crystal	space group	case	theory	remark	result	measured
MgZn₂S₂Se	Imm2, orthorhombic	-	PBEsol	-	polycrystalline shear wave velocity 2.536 km/s; θ_D from elastic constants 305.4 K	-
TiPd	P4/mmm, tetragonal	-	PBEsol	-	V/N 15 Å³/atom	TiPd (Pm-3m): volume = 16.08 Å³/atom (diffraction)
ZnHgTi2O6	R3	-	PBEsol	doubtful: the cell and its end members may not have kept one structure	formation energy referenced to the R3̄ phases of ZnTiO₃ and HgTiO₃ 15.57 meV per atom	-
RaPH	R3m, rhombohedral	-	r2SCAN	-	static ε_r 14	-
CoAgSn₄	P4/mmm, tetragonal	-	LDA	-	V/N 21 Å³/atom	-
PbGe₂Te₃	Cm, monoclinic	under biaxial strain of +2% in the (001) plane	LDA	-	computed smallest direct gap 0.528 eV	-
SrSiAs₂	I4̄2d, tetragonal	-	r2SCAN+D3(BJ)	-	V/N 25 Å³/atom	-
HfRu₂P₂	I4/mmm, tetragonal	-	optB88-vdW	-	density of states N(E) averaged over approximately E_F ± 0.2 eV 0.355 states/eV per atom	-